Calculated properties

KSbBr4 in Pnna
functional: r2SCAN+rVV10
enthalpy of formation: -1.1 eV/atom

NaYZnSe3 in R3m
functional: r2SCAN+rVV10
enthalpy of formation: -1.6 eV/atom

double perovskite Ba2YSbO6
functional: r2SCAN+rVV10
enthalpy of formation: -3.0 eV/atom

Tl3SbSe3 in P213
functional: r2SCAN+rVV10
enthalpy of formation: -0.4 eV/atom

Li5CdO3 in P2/m
functional: HSE06
enthalpy of formation: -1.6 eV/atom

Be7P2Se4 in P63/mmc
functional: r2SCAN+rVV10
enthalpy of formation: -0.7 eV/atom

IrPdB in Fdd2
functional: r²SCAN
enthalpy of formation: -0.3 eV/atom

Ca3Hg4Po in P-3m1
functional: r²SCAN
enthalpy of formation: -0.8 eV/atom

K2Na(BF4)3 in P213
functional: r2SCAN+rVV10
enthalpy of formation: -3.2 eV/atom

Ca3CdAl6O12 in R3m
functional: r²SCAN
enthalpy of formation: -3.0 eV/atom

ordered YIn0.5Al1.5 in P63/mmc
functional: r²SCAN
enthalpy of formation: -0.5 eV/atom

YOs4P12 in Im-3
functional: r²SCAN
enthalpy of formation: -0.7 eV/atom

Zr5Bi3As in P63/mcm
functional: r²SCAN
enthalpy of formation: -0.7 eV/atom

Cs14Zr7AsF39 in P3
functional: PBE0
enthalpy of formation: -3.5 eV/atom

RbSnSiH in P3m1
functional: HSE06
enthalpy of formation: -0.1 eV/atom

Sc2SnSe4 in Pnma
functional: r2SCAN+rVV10
enthalpy of formation: -1.5 eV/atom

HfMo8Ga in R-3m
functional: r²SCAN
enthalpy of formation: -0.1 eV/atom

Pt2ZnAl2Si in P-4m2
functional: PBE
enthalpy of formation: -0.7 eV/atom

NbAu2 in P6/mmm
functional: r²SCAN
enthalpy of formation: -0.2 eV/atom

KBaHg2Sn2 in P-6m2
functional: r²SCAN
enthalpy of formation: -0.4 eV/atom

Rb3KTe4 in P-6m2
functional: r²SCAN
enthalpy of formation: -1.0 eV/atom

PdGeS in P213
functional: r2SCAN+rVV10
enthalpy of formation: -0.5 eV/atom

CaHCl in P63/mmc
functional: r2SCAN+rVV10
enthalpy of formation: -1.7 eV/atom
measured: CaHCl (P4/nmm): formation enthalpy = -504.2 kJ/mol (at 298 K)

Ba2OTe in P4/nmm
functional: r2SCAN+rVV10
enthalpy of formation: -2.5 eV/atom

YGaAl in P-6m2
functional: r²SCAN
enthalpy of formation: -0.7 eV/atom

Ac3GaN in Pm-3m
functional: r2SCAN+rVV10
enthalpy of formation: -0.8 eV/atom

Mn3As2 in P-3m1
functional: r2SCAN+rVV10
enthalpy of formation: -0.4 eV/atom

KCu4S3 in Cmcm
functional: PBE
enthalpy of formation: -0.4 eV/atom

CaNi4Si in P-6m2
functional: r²SCAN
enthalpy of formation: -0.3 eV/atom

Na2NiF6 in Fm-3m
functional: r2SCAN+U
enthalpy of formation: -2.3 eV/atom

RbTlMg3Te4 in P2
functional: r2SCAN+rVV10
enthalpy of formation: -0.9 eV/atom

Be2Os(CN)6 in Immm
functional: r2SCAN+rVV10
enthalpy of formation: -0.2 eV/atom